{"compound": "chalcopyrite CuBSe2", "system": "(100)-plane biaxial strain: -4.5%", "method": "LDA", "calculated band gap [eV]": 1.03}
{"compound": "rhombohedral AlGa2BN4", "space_group": "R3m", "method": "HSE06", "calculated band gap [eV]": 4.11}
{"compound": "rhombohedral Li2NaSb", "space_group": "R3m", "method": "HSE06", "calculated band gap [eV]": 1.12}
{"compound": "Mg5CdO6", "space_group": "P-3m1", "method": "WC", "calculated band gap [eV]": 2.53}
{"compound": "triclinic CuBaO4", "space_group": "P-1", "method": "LAK", "calculated band gap [eV]": 1.17}
{"compound": "rhombohedral germanium carbide", "space_group": "R-3m", "method": "SCAN+rVV10", "calculated band gap [eV]": 0.71}
{"compound": "Y2Cu3Si", "space_group": "R-3m", "method": "HSE12s", "calculated band gap [eV]": 0.00}
{"compound": "rhombohedral CS14", "space_group": "R-3m", "system": "at 1.5 gigapascals", "method": "HSE06+D3", "calculated band gap [eV]": 3.50}
{"compound": "tetragonal InCsS2", "space_group": "I-4m2", "method": "DSH", "calculated band gap [eV]": 3.51}
{"compound": "trigonal YLa2O3", "space_group": "P-3m1", "system": "(0001)-plane biaxial strain: -2.4%", "method": "HSE06", "calculated band gap [eV]": 0.00}
{"compound": "hexagonal SiSn", "space_group": "P-6m2", "method": "LDA (VWN)", "calculated band gap [eV]": 0.00}
{"compound": "Ti6In2O", "space_group": "P-3m1", "method": "HSE06", "calculated band gap [eV]": 0.00}
{"compound": "hexagonal Cu2SbTe", "space_group": "P-6m2", "method": "mBEEF", "calculated band gap [eV]": 0.00}
{"compound": "LaZrBiO6", "space_group": "P312", "method": "HSE06", "calculated band gap [eV]": 3.61}
{"compound": "cubic AgSeF6", "space_group": "Fm-3m", "method": "HSE06", "calculated band gap [eV]": 0.00}
{"compound": "Sn3Ge2Se10", "space_group": "P-3m1", "method": "HSE06", "calculated band gap [eV]": 0.00}
{"compound": "tetragonal InCuSiS4", "space_group": "I-4", "method": "DD-RSH-CAM", "calculated band gap [eV]": 3.32}
{"compound": "CdI2-type tin(IV) selenide", "system": "(0001)-plane biaxial strain: +1.5%", "measured": "unstrained SnSe2 (1T layered hexagonal (trigonal), P-3m1): band gap 1.0 eV (optical absorption)", "method": "HSE12s", "calculated band gap [eV]": 1.18}
{"compound": "NaAg3ZrSe4", "space_group": "P-43m", "system": "-1% biaxial strain in the (111) plane", "method": "HSE06", "calculated band gap [eV]": 2.17}
{"compound": "cubic BiCoZr", "space_group": "F-43m", "method": "r2SCAN+SOC", "calculated band gap [eV]": 1.10}
{"compound": "trigonal Sc2Ti6O", "space_group": "P-3m1", "method": "HSE06", "calculated band gap [eV]": 0.00}
{"compound": "monoclinic PdTeSe4", "space_group": "C2/m", "method": "LDA", "calculated band gap [eV]": 0.00}
{"compound": "BaSi6N8O", "space_group": "Imm2", "system": "-3.6% biaxial strain in the (001) plane, other dimensions held", "method": "SCAN+rVV10", "calculated band gap [eV]": 4.81}
{"compound": "orthorhombic HfAg2Cs2Se4", "space_group": "C222", "method": "DD-RSH-CAM+SOC", "calculated band gap [eV]": 3.44}
{"compound": "tetragonal Al4NAs2Bi", "space_group": "I-4", "method": "HSE06", "calculated band gap [eV]": 0.30}
{"compound": "orthorhombic Al5InP6", "space_group": "C222", "system": "lattice parameters set to InAl5As6 values", "method": "DD-RSH-CAM", "calculated band gap [eV]": 2.67}
{"compound": "IrPdO2", "space_group": "R-3m", "method": "WC+SOC", "calculated band gap [eV]": 0.00}
{"compound": "orthorhombic Ga3InNP2As", "space_group": "Pmm2", "method": "HSE06", "calculated band gap [eV]": 0.66}
{"compound": "tetragonal CdCaSi", "space_group": "P4/nmm", "system": "lattice parameters set to CaMgSi values", "method": "HSE06", "calculated band gap [eV]": 0.00}
{"compound": "monoclinic GaIn3N2As2", "space_group": "Cm", "system": "(010)-plane biaxial strain: +1%", "method": "GAM", "calculated band gap [eV]": 0.00}
{"compound": "trigonal zinc(II) sulfide", "space_group": "P3m1", "measured": "ZnS (β, F-43m): band gap 3.54 eV (300 K)", "method": "optB86b-vdW", "calculated band gap [eV]": 2.01}
{"compound": "tetragonal Al2Ir3Mo", "space_group": "P4/mmm", "method": "vdW-DF-cx", "calculated band gap [eV]": 0.00}